Simulation summary

FeSO₄ (Pnma, orthorhombic) by AM05 (remark: in its own antiferromagnetic order) -> net moment 0.00 μB/atom
RuO₂ (Pa3̄, cubic) by HSE06 hybrid DFT -> computed band gap 0.92 eV; vs lab value: RuO2 (phase not stated): band gap 0 eV (metallic, no gap)
garnet-type Co₃Al₂Si₃O₁₂ by vdW-DF3-opt2 -> energy of formation -2.32 eV/atom
Ba₂InSbSe₅ (Cmc2₁, orthorhombic) by PBE+D3 -> lattice constant a 4.293 Å, lattice constant b 18.938 Å, lattice constant c 13.063 Å; vs lab value: a = 4.305, b = 18.968, c = 13.034 Å (153 K, diffraction, on the paper's own axes)